First-principles data

1. tricesium arsenide (Cs$_3$As) in P6$_3$cm, no. 185: r2SCAN+rVV10 energy of formation -0.5 eV per atom
2. CZSiS (Cu$_2$ZnSiS$_4$) in Pmn2$_1$, no. 31: r2SCANh energy of formation -0.7 eV per atom
3. 1T-ZrS2 in P-3m1: revPBE+D3 energy of formation -1.6 eV per atom [measured: formation enthalpy = -135.3 kcal/mol (298 K)]
4. Cu2SnS3 in Cc: GGA-PBEsol energy of formation -0.4 eV per atom [measured: formation enthalpy = -263.8 kJ/mol (powder, measured enthalpy of 2CuS + SnS reaction)]
5. Cd1 Eu1 Ge1 S4 in Ama2, no. 40: r2SCAN+rVV10 energy of formation -1.2 eV per atom
6. CsYZnSe$_3$ (cesium yttrium zinc selenide) in Cmcm, no. 63: rVV10 energy of formation -1.4 eV per atom
7. I6 Te1 Tl2 in P2$_1$/c, no. 14: r2SCAN, corrected for spin-orbit coupling energy of formation -0.4 eV per atom
8. cubic perovskite strontium metagermanate: LAK energy of formation -2.4 eV per atom
9. Ruddlesden-Popper Ba$_3$Zr$_2$S$_7$ in P4$_2$/mnm, no. 136: revPBE+D3 energy of formation -2.0 eV per atom
10. alpha-caesium chloride: r2SCAN meta-GGA energy of formation -2.2 eV per atom [measured: formation enthalpy = -443.1 kJ/mol, or -2.296 eV/atom (298.15 K, evaluated thermochemical data)]
11. manganese(II) metasilicate clinopyroxene: HSE06 hybrid DFT energy of formation -2.6 eV per atom [measured: MnSiO3 (P-1): formation enthalpy = -1320.9 kJ/mol (298 K)]
12. disodium trititanate (Na$_2$Ti$_3$O$_7$) in P2$_1$/m, no. 11: r2SCAN+D3 energy of formation -3.0 eV per atom [measured: formation enthalpy = -3482 kJ/mol, or -3.007 eV/atom (298 K, Kubaschewski's thermochemical tables)]
13. dipotassium disilicate (K$_2$Si$_2$O$_5$) in Cc, no. 9: GGA-PBEsol energy of formation -2.6 eV per atom [measured: formation enthalpy = -2508.7 kJ/mol (monoclinic, 298 K)]
14. calcium subnitride (Ca$_2$N) in R$\bar{3}$m, no. 166: PBE0 energy of formation -0.7 eV per atom
15. claudetite (arsenious oxide) in P2$_1$/c, no. 14: RPBE (remark: it relaxed far from the starting structure) energy of formation -1.1 eV per atom [measured: formation enthalpy = -664 kJ/mol, or -1.38 eV/atom (monoclinic, 298.15 K)]
16. monoclinic nickel tungsten oxide: B3LYP energy of formation -2.1 eV per atom [measured: formation enthalpy = -1130 kJ/mol (298 K, Kubaschewski's thermochemical tables)]
17. FeSiO3 in Pbca: revPBE energy of formation -1.9 eV per atom [measured: formation enthalpy = -2388.8 kJ/mol for Fe2Si2O6 (ferrosilite, 298 K)]
18. K$_2$PdSe$_{10}$ (potassium palladium selenide) in Pbam, no. 55: rev-vdW-DF2 energy of formation -0.4 eV per atom
19. HfAu3 in Pmmn: B3LYP energy of formation -0.5 eV per atom
20. Fe1 Ge3 K2 Se8 in P2$_1$, no. 4: PBE+D3 (remark: D3 may have made this false) energy of formation -0.5 eV per atom
21. CsCl-type TiFe: r2SCAN+D3 energy of formation -0.3 eV per atom [measured: formation enthalpy = -45 kJ/mol (298 K, solution calorimetry in liquid Al)]
22. B1 hafnium(III) nitride: optB88-vdW energy of formation -1.9 eV per atom [measured: formation enthalpy = -369.4 kJ/mol (NaCl type)]
23. hambergite (Be$_2$(BO$_3$)(OH)): revPBE energy of formation -2.2 eV per atom
24. pyrite-type osmium(IV) sulfide: PBE+D3 energy of formation -0.5 eV per atom [measured: formation enthalpy = -35 kcal/mol (298 K)]